Simulation summary

Cd2SeTe (P-4m2)
functional: bond-order (force field)
atomic volume: 30.6 Å^3/atom

manganese monoselenide (P63/mmc), +1% uniaxial strain along [0001]
functional: PBE
atomic volume: 19.2 Å^3/atom
experimental value: unstrained MnSe (P63mc): volume = 24.70 Å³/atom (diffraction)